{"compound": "PtMn", "space_group": "P4/mmm", "method": "r²SCAN+rVV10", "V/N [Å³/atom]": 14.6, "experiment": "volume = 13.79 Å³/atom (diffraction)"}
{"compound": "ZnSi", "space_group": "P21/m, #11", "method": "PET-OMat-S (machine-learned potential)", "V/N [Å³/atom]": 18.4}
{"compound": "YAgSSe", "space_group": "R3m, #160", "method": "TPSS", "V/N [Å³/atom]": 22.6}
{"compound": "Ga6InP7", "space_group": "R3m, #160", "method": "PET-OMAD-S (machine-learned potential)", "V/N [Å³/atom]": 20.8}